DFT results

crystal & symmetry & system & functional & result & measured \\
\hline
CuAl$_{4}$Sb$_{3}$Te$_{2}$ & I-4m2 & temperature: 300 & r2SCAN & c-axis phonon thermal conductivity κ$_{ph}$ at T = 300 K (Boltzmann transport equation, r²SCAN meta-GGA) 9.61 W/mK & - \\
LiGa$_{3}$N$_{3}$H & P3m1 & temperature: 300 & r2SCAN & c-axis phonon thermal conductivity κ$_{ph}$ at T = 300 K (Boltzmann transport equation, r²SCAN meta-GGA) 4.29 W/mK & - \\
Ag$_{3}$Au$_{3}$Nb$_{2}$Te$_{8}$ & R3m & temperature: 300 & r2SCAN+rVV10 & c-axis phonon thermal conductivity κ$_{ph}$ at T = 300 K (Boltzmann transport equation, r²SCAN meta-GGA) 1.99 W/mK & - \\
AgAs2 & P21/c & temperature: 300 & r2SCAN & c-axis phonon thermal conductivity κ$_{ph}$ at T = 300 K (Boltzmann transport equation, r²SCAN meta-GGA) 1.14 W/mK & - \\
KSnSb & P6$_{3}$mc & temperature: 300 & r2SCAN & c-axis phonon thermal conductivity κ$_{ph}$ at T = 300 K (Boltzmann transport equation, r²SCAN meta-GGA) 1.38 W/mK & - \\
MgGeP$_{2}$ & I-42d & temperature: 300 & r2SCAN & c-axis phonon thermal conductivity κ$_{ph}$ at T = 300 K (Boltzmann transport equation, r²SCAN meta-GGA) 25.80 W/mK; lattice thermal conductivity enhancement on isotopic purification at 300 K (r2SCAN) 5.6 % & - \\
zinc blende SiC & - & temperature: 300 & r2SCAN & c-axis phonon thermal conductivity κ$_{ph}$ at T = 300 K (Boltzmann transport equation, r²SCAN meta-GGA) 491.76 W/mK & thermal conductivity = 5 W/(cm K) (3C, 298 K) \\
MoBe$_{4}$C$_{3}$ & P6$_{3}$/mmc & temperature: 300 & r2SCAN & c-axis phonon thermal conductivity κ$_{ph}$ at T = 300 K (Boltzmann transport equation, r²SCAN meta-GGA) 24.70 W/mK; lattice thermal conductivity enhancement on isotopic purification at 300 K (r2SCAN) 10.3 % & - \\
Ca$_{3}$Mg$_{3}$Al$_{4}$C$_{4}$O$_{4}$ & R-3m & temperature: 300, grain: 20 & r2SCAN & c-axis phonon thermal conductivity κ$_{ph}$ at T = 300 K (Boltzmann transport equation, r²SCAN meta-GGA) 5.45 W/mK & - \\
MoS$_{2}$ & P6$_{3}$/mmc & temperature: 300 & r2SCAN+rVV10 & c-axis phonon thermal conductivity κ$_{ph}$ at T = 300 K (Boltzmann transport equation, r²SCAN meta-GGA) 4.29 W/mK & thermal conductivity = 3.5 W/(m K) (along c, 295 K, picosecond transient thermoreflectance) \\
TlTaW$_{2}$Se$_{6}$ & P-62m & temperature: 300 & r2SCAN+rVV10 & c-axis phonon thermal conductivity κ$_{ph}$ at T = 300 K (Boltzmann transport equation, r²SCAN meta-GGA) 0.69 W/mK & - \\
BeGeN2 & Pna21 & temperature: 300 & r2SCAN & c-axis phonon thermal conductivity κ$_{ph}$ at T = 300 K (Boltzmann transport equation, r²SCAN meta-GGA) 68.96 W/mK & - \\
PtSnSe & Pca2$_{1}$ & temperature: 300 & r2SCAN & c-axis phonon thermal conductivity κ$_{ph}$ at T = 300 K (Boltzmann transport equation, r²SCAN meta-GGA) 10.97 W/mK & - \\
ZrI$_{2}$ & P6$_{3}$/mmc & temperature: 300 & r2SCAN+D4 & c-axis phonon thermal conductivity κ$_{ph}$ at T = 300 K (Boltzmann transport equation, r²SCAN meta-GGA) 0.93 W/mK & - \\
Te$_{8}$S & C2 & temperature: 300 & r2SCAN+rVV10 & c-axis phonon thermal conductivity κ$_{ph}$ at T = 300 K (Boltzmann transport equation, r²SCAN meta-GGA) 1.19 W/mK & - \\
Zn$_{3}$Si$_{2}$O$_{7}$ & C222$_{1}$ & temperature: 300 & r2SCAN & c-axis phonon thermal conductivity κ$_{ph}$ at T = 300 K (Boltzmann transport equation, r²SCAN meta-GGA) 11.74 W/mK & - \\